DFT results

Within MACE-MPA-0 (machine-learned potential), TaInO$_2$ in R$\bar{3}$m is found to have a bulk modulus of 140 GPa.

Within DFT (r2SCAN), Ir$_2$PtNi in I$\bar{4}$m2 (+1.5% (001) biaxial strain) is found to have a density of states within about 0.2 eV of the Fermi level of 1.172 states/eV per atom, a mean Fermi velocity of 3.402 10⁵ m/s, an energy relative to the unstrained cell of 9.076 meV/atom and a mean in-plane stress, positive in tension of 6.733 GPa.

Within DFT (PBEsol), CdZn$_7$S$_7$Se in P3m1 is found to have a bulk modulus of 74 GPa.

Within DFT (r2SCAN), NaAlSe2 in R3m is found to have a mean lattice thermal conductivity at 300 K of 3.466 W/(m K), a lattice thermal conductivity across the c axis at 300 K of 4.276 W/(m K), a lattice thermal conductivity along the c axis at 300 K of 1.847 W/(m K) and a mean lattice thermal conductivity at 300 K with a single isotope of each element of 3.504 W/(m K).

Within Stillinger-Weber (force field), wurtzite cadmium selenide (at 6 GPa) is found to have a volume of 25.1 Å³ per atom. As measured, CdSe (P63mc) at ambient pressure has a volume of 28.05 Å³/atom (diffraction).

Within DFT (PBEsol), TaWZr$_2$C$_4$ in Pmm2 is found to have a volume of 11.9 Å³ per atom.

Within HSE06+BSE, RbCsGaF$_5$ in Pmmm is found to have a binding energy of the lowest direct exciton of 2.006 eV, an energy of the lowest bright exciton of 6.400 eV and a refractive index at 589 nm with excitons of 1.496.

cubic Cs2NaAlF6 in Fm-3m (+1% biaxial strain in the (001) plane) was studied in DD-r2SCANH, where its theoretical smallest direct gap equals 12.54 eV.

Within DFT (PBEsol), kesterite copper zinc germanium selenide is found to have a volume of 21.4 Å³ per atom. Experimentally, Cu2ZnGeSe4 (I-42m) has a volume of 21.73 Å³/atom (diffraction).

gallium phosphide in P$\bar{6}$m2 was studied in SCAN (remark: doubtful: it includes the strain energy of another functional's geometry), where its energy relative to the zinc blende structure equals 617.2 meV/atom.

Cd$_2$Mg$_5$O$_7$ in R3m was studied in DFT (PBEsol) (remark: without LO-TO splitting), where its top optical phonon equals 663 cm⁻¹.

Within DFT (r2SCAN), NiSiP in F$\bar{4}$3m is found to have a density of 4.782 g/cm³, a mean distance to the nearest neighbour of 2.368 Å, a lattice constant a of 5.469 Å and a mean distance from the Si site to its 4 nearest neighbours of 2.368 Å.

Within DFT (PBEsol), TaGe2 in Fddd is found to have a volume of 15.9 Å³ per atom. In the lab, TaGe2 (P6222) shows a volume of 15.79 Å³/atom (diffraction).

Within BLYP, W2CrSi2C5 in P3m1 is found to have a net moment of 0.14 μB per atom.

Within PBE0, W$_2$SO$_5$ in P4mm (+1% (110) biaxial strain) is found to have a volume of 19.5 Å³ per atom.

Within DFT (PBEsol), dihafnium silicide in I4/mcm (under uniaxial strain of +2% in the [110] direction, other dimensions fixed) (remark: without LO-TO splitting) is found to have a top optical phonon of 348 cm⁻¹.

Bi$_6$S$_2$Se$_2$Te$_5$ in C2/m was studied in r2SCAN+D3(BJ), where its volume equals 32.2 Å³ per atom.

MoGeSi in Fdd2 was studied in GAM, where its density of states within about 0.2 eV of the Fermi level equals 0.183 states/eV per atom.

Within sX-LDA, tetragonal strontium molybdate (+0.75% (001) biaxial strain) is found to have a theoretical smallest direct gap of 5.037 eV.

Ca$_4$CdTe$_5$ in I4/mmm was studied in r2SCAN+rVV10, where its volume equals 31.1 Å³ per atom.

Within r2SCAN+D3(BJ), In$_4$TeSe$_2$S in Cm (-4.5% (100) biaxial strain) is found to have a lowest optical phonon at the zone centre (negative if imaginary) of 39.44 cm⁻¹.

Within DFT-LDA, wurtzite-stannite Ag$_2$ZnSiS$_4$ (remark: doubtful: it includes the strain energy of another functional's geometry) is found to have an energy of formation of -0.54 eV per atom.

Within r2SCAN+rVV10, Cr$_7$Ir in I4/mmm (remark: doubtful) is found to have a density of states within about 0.2 eV of the Fermi level of 0.551 states/eV per atom, a spin polarisation near the Fermi level of 83.37 % and a largest spin moment on one atom of 2.748 μB.

orthorhombic nickel germanide was studied in rVV10, where its volume equals 14.1 Å³ per atom. In experiments on it, the volume is 13.40 Å³/atom (diffraction).

Pb$_2$MgSn$_3$Se$_6$ in C2/m was studied in DFT (r2SCAN), where its hole mass (harmonic mean over directions) equals 0.207 m_e.

NaSrP in R$\bar{3}$m was studied in DFT-LDA (remark: doubtful: it includes the strain energy of another functional's geometry), where its energy of formation equals -0.78 eV per atom.

Within DFT (r2SCAN), Ag$_2$Ni$_5$ in I4/mmm (remark: doubtful) is found to have a volume of 12.5 Å³ per atom.

BaSrO$_4$ in Cmmm (-1% (100) biaxial strain) was studied in DFT (r2SCAN), where its longest distance from Sr to its first shell of neighbours equals 2.729 Å and its strain normal to the (100) plane equals 0.564 %.

Ni$_2$CuGa$_3$ in P$\bar{3}$m1 was studied in DFT (r2SCAN), where its lowest optical phonon at the zone centre (negative if imaginary) equals 88.73 cm⁻¹.

Within hybrid DFT (HSE06), SrZn2GeSi in I4mm (remark: doubtful: it includes the strain energy of another functional's geometry) is found to have an energy of formation of -0.35 eV per atom.

VCo$_3$Ga$_4$ in P4/mmm was studied in DFT-LDA (remark: doubtful: it includes the strain energy of another functional's geometry), where its energy of formation equals -0.27 eV per atom.

Within LAK, LaYNb$_2$O$_8$ in I$\bar{4}$ (remark: doubtful) is found to have a hole mass (harmonic mean over directions) of 2.009 m_e.